Calculated properties

At the DFT (LDA) level, CuZn₂Si (Pmm2) shows a V/N of 13.2 A^3/atom.
At the AM05 level, BaWS₄ (I4₁/a) shows a theoretical electronic band gap of 1.49 eV.
At the r2SCANh level, Cs₂ClBr (P4/mmm) shows a theoretical electronic band gap of 5.71 eV.
According to DFT-r2SCAN, LaZrPd₂Sb₂ (P3̄m1) has a ΔHf of -1.02 eV atom⁻¹.
At the evGW0@PBEsol level, SnGe₃O₄ (Pm) shows a theoretical Eg^dir of 2.361 eV.
According to PET-MAD-S 1.6 (machine-learned potential), Rb₃OI (Pm3̄m) has a longitudinal wave velocity of the polycrystalline aggregate of 3.003 km/s, a polycrystalline shear wave velocity of 1.784 km/s and a Debye temperature ΘD from the average sound velocity of 180.5 K.
According to rigid-ion Morse (force field), SnSiO₄ (Cmmm) (-1.5% biaxial strain parallel to (001)) has a V/N of 9.9 A^3/atom.
According to optB88-vdW, CsYTe₂ (R3m) (remark: doubtful: it includes the strain energy of another functional's geometry) has a ΔHf of -1.49 eV atom⁻¹.
At the DFT-HSE06 level, Ba₂SeH₂ (I4/mmm) ((100) in-plane biaxial strain of +1%, no out-of-plane cell relaxation) (remark: without LO-TO splitting) shows a top zone-centre optical mode of 839 1/cm.
According to optB88-vdW, InS (Pnnm) (-1% biaxial strain in the (100) plane) has a theoretical Eg^dir of 1.445 eV. Measurements on unstrained InS (orthorhombic, Pnnm) find a smallest direct gap of 2.58 eV (single crystal, 10 K, optical absorption).
According to DFT-HSE06, Ba2SbBr (R-3m) has a theoretical Eg^dir of 1.650 eV.
According to DFT-PBEsol, Sr₂ZnTe₂F₂ (P4̄m2) (+2.4% biaxial strain parallel to (100)) has a static εr of 13.8.
At the r2SCANh level, trigonal Se (P3₁21) (under uniaxial strain of +1% in the [0001] direction) shows a theoretical Eg^dir of 1.621 eV. Experimentally, unstrained Se (P3221) has a smallest direct gap of 1.95 eV (at an unstated temperature).
At the DFT-HSE06 level, TiNbW₂N₄ (Amm2) shows a mean density of states in a window of roughly ±0.2 eV centred on EF of 0.197 states/eV per atom.
According to DFT-PBEsol, Sr₂Sn (Fm3̄m) has an elastic stiffness constant C44 of 13.70 GPa, a Poisson's ratio from the Hill-averaged bulk and shear moduli of 0.249, a longitudinal wave velocity of the polycrystalline aggregate of 3.515 km/s, a polycrystalline shear wave velocity of 2.033 km/s and a Debye temperature ΘD from the average sound velocity of 194.4 K.
At the MACE-MPA-0+D3(BJ) (machine-learned potential) level, COS (R3m) (under 4.5 GPa) (remark: without LO-TO splitting) shows a top zone-centre optical mode of 2018 1/cm. In experiments on COS (R3m), the highest zone-centre phonon is 2004 cm⁻¹ (film, 65 K, infrared transmission at normal incidence).
According to GW (G₀W₀@r2SCAN), CaTl₂I₄ (C2/m) (under uniaxial strain of -1.2% in the [010] direction) has a theoretical electronic band gap of 3.91 eV.
At the DFT-PBEsol level, RbScMnCl₆ (P312) (remark: doubtful) shows a directionally averaged hole effective mass (harmonic mean) of 5.443 m_0.
According to DFT-HSE06, LuMoO₄Br (P1̄) has a theoretical Eg^dir of 3.392 eV.
According to OFR2, CaO has a V/N of 13.6 A^3/atom. Measurements on it find a volume of 13.92 Å³/atom (300 K, diffraction).
At the AM05 level, SrWO₄ (P2/c) shows a V/N of 14.0 A^3/atom.
According to DFT-r2SCAN, TaZrV₂N₄ (Pmm2) has a ρ(300 K) of 47.9 μΩ cm.
At the evGW@r2SCAN level, Sr3Ti2ZrO9 (P-3m1) (+2.4% biaxial strain in the (0001) plane, other dimensions held) shows a theoretical Eg^dir of 4.789 eV.
At the vdW-DF level, SrZnO₂ (R3̄m) ((101̄0) in-plane biaxial strain of +2%, no out-of-plane cell relaxation) shows a ΔE vs. the undeformed cell of 8.369 meV atom⁻¹ and a mean in-plane stress (negative in compression) of 3.203 GPa.
At the DFT-PBEsol level, Sr₂LaFe₂RuO₉ (P3̄m1) shows a longitudinal wave velocity of the polycrystalline aggregate of 6.846 km/s, a polycrystalline shear wave velocity of 3.764 km/s and a Debye temperature ΘD from the average sound velocity of 555.2 K.
At the DFT-HSE06 level, WTiSiGe₃ (Cm) shows a mean density of states in a window of roughly ±0.2 eV centred on EF of 0.261 states/eV per atom.
According to rSCAN, GePtO₄ (I4₁md) has a theoretical electronic band gap of 1.34 eV.
At the DFT-PBEsol level, MgV₂O₆ (C2/m) ((001) in-plane biaxial strain of +1.6%, no out-of-plane cell relaxation) (remark: doubtful: this method may have relaxed the cell to another structure than the given one) shows a static εr of 12.7.
According to SevenNet-l3i5 (machine-learned potential), Pb₂HfNbO₆ (R3m) has a V/N of 14.3 A^3/atom.
At the DFT (LDA) level, Co4SiGe (P4/mmm) (remark: doubtful) shows a net spin moment of 0.25 μB per atom.
At the rVV10 level, CuAg7S4 (Cm) shows a mean Ag–neighbor distance (6 nearest neighbors) of 2.769 angstrom.
At the MVS level, SrAlGaS₂Se₂ (Ama2) shows a directionally averaged hole effective mass (harmonic mean) of 0.793 m_0.